HSE06@PBE run on BiSeI (bismuth selenide iodide) [Pnma] finished: computed VBM–CBM gap = 2.13 eV; vs expt.: optical gap = 1.29 eV (roughly, at an unstated temperature, by diffuse reflectance, on a single crystal)
PET-OMat-S (machine-learned potential) run on Co3Ag [P-6m2] (remark: without LO-TO splitting) finished: highest optical phonon frequency at Γ = 278 1/cm
r²SCAN run on ordered In0.5Al0.5P0.5As0.5 [R3m] finished: mean atomic volume = 24.3 Å³ per atom
r²SCAN run on K3Cu3As2 [R-3m], under biaxial strain of +3% in the (0001) plane, other dimensions fixed finished: strain energy per atom = 6.828 meV atom⁻¹, mean in-plane stress σ_∥ (positive = tensile) = 1.516 GPa
PET-OMAD-S (machine-learned potential) run on ScTi6W [P-6m2] finished: mean atomic volume = 17.0 Å³ per atom
r2SCAN+rVV10 run on GeGa2Te4 [R-3m] finished: density of states within about 0.2 eV of the Fermi energy = 0.340 states/eV per atom
HSE06@PBE run on ordered K0.5Na0.5H [P4/mmm] finished: computed lowest direct bandgap = 3.735 eV
AM05 run on Cu2InGaSe4 [Aem2] (remark: doubtful: it includes the strain energy of another functional's geometry) finished: energy relative to the ordered I-4 structure = 30.04 meV atom⁻¹
PET-MAD-S 1.6 (machine-learned potential) run on AuInSn2 [P-3m1] finished: minimum optical phonon frequency ω_min at the Γ point (imaginary modes negative) = 58.49 1/cm
r²SCAN run on TiSiC2 [P3m1], (0001) biaxial strain, ε = +2% finished: mean atomic volume = 12.1 Å³ per atom
r2SCAN+rVV10 run on SnPtSe4 [P-3m1], +0.75% biaxial strain in the (0001) plane finished: mean atomic volume = 23.9 Å³ per atom
PBE run on In2GaAlO6 [Cm] finished: minimum distance from Ga to its nearest neighbors = 1.946 angstrom, longest Ga–neighbour distance in the first coordination sphere = 2.190 angstrom